DFT results

CsRbLu2O4 (space group Pnma); DD-RSH-CAM with spin-orbit coupling; calculated band gap Eg: 6.09 eV
NaBaH3 (space group Pm-3m); DFT-r2SCAN; density: 3.54 g/cc; decomposition energy (negative if stable): 31 meV per atom; E_coh per atom: 2.49 eV/atom
KGd3S5 (space group Cmcm); DFT-PBE; density: 4.71 g/cc; decomposition energy (negative if stable): 44 meV per atom; E_coh per atom: 4.99 eV/atom
MgPtSi (space group Pnma); DFT-r2SCAN; DOS at EF: 0.268 per eV per atom
Zn3As2 (zinc arsenide) (space group P42/nmc); DFT-HSE06; calculated minimum direct energy gap: 0.70 eV; density: 5.58 g/cc; decomposition energy (negative if stable): 16 meV per atom [measured: Zn3As2 (I41/acd): band gap = 1.0 eV; Zn3As2 (tetragonal): density = 5.528 g/cm³]
CoO (cobalt(II) oxide) (space group P63/mmc); r2SCAN+U+rVV10; net magnetic moment μ: 0.00 μB/atom
hexagonal Laves phase WBe2; DFT-r2SCAN; calculated band gap Eg: 0.00 eV
Ti2CuH2 (space group I4/mmm); rev-vdW-DF2; net magnetic moment μ: 0.00 μB/atom
Ti2VH6 (space group I4/mmm); DFT-r2SCAN; formation energy per atom: -0.45 eV/atom
GdNi3IrB (space group Cmmm); DFT-r2SCAN; largest atom-resolved magnetic moment: 7.06 μB; saturation magnetization: 1.02 T; magnitude of the spin polarisation of the Fermi-level density of states: 22 %; E(lowest non-FM order) − E(FM): 6 meV per magnetic atom
La2CoTcO6 (space group P21/c); r2SCAN+U; largest atom-resolved magnetic moment: 2.59 μB; saturation magnetization: 0.00 T; E(lowest non-FM order) − E(FM): -25 meV per magnetic atom
Zr6FeSb2 (space group P-62m); DFT-r2SCAN; energy liberated on incorporation of H2: 1.80 eV per molecule; first-step H2 uptake by mass: 0.36 %
CrO(PO4) (space group P4/n); r2SCAN+U+rVV10; density: 3.55 g/cc; decomposition energy (negative if stable): 37 meV per atom
Cs2S2 (dicesium disulfide) (space group Immm); DFT-r2SCAN; calculated minimum direct energy gap: 2.23 eV
NaCo2Te2 (space group I4/mmm); DFT-r2SCAN (remark: the magnetic order is undecided); net magnetic moment μ: 0.00 μB/atom
Bi2PtO2Se2 (space group Immm); HSE06+D3; calculated band gap Eg: 1.04 eV